We ran PBEsol on Sc2HfZnN (P4/mmm) and found that its volume per atom is 16.3 Å3/atom.
We ran PET-OMAD-S (machine-learned potential) on Nb₃CN₂ (#189) and found that its volume per atom is 10.9 Å3/atom.
We ran PET-OMat-S (machine-learned potential) on Ga₂PSb (#122) and found that its volume per atom is 25.0 Å3/atom.
When MnP-type ZrTe (Pnma) is calculated with optB88-vdW, the volume per atom is 25.3 Å3/atom. Measurements on ZrTe (Pnma) find a volume of 24.20 Å³/atom (293 K, diffraction).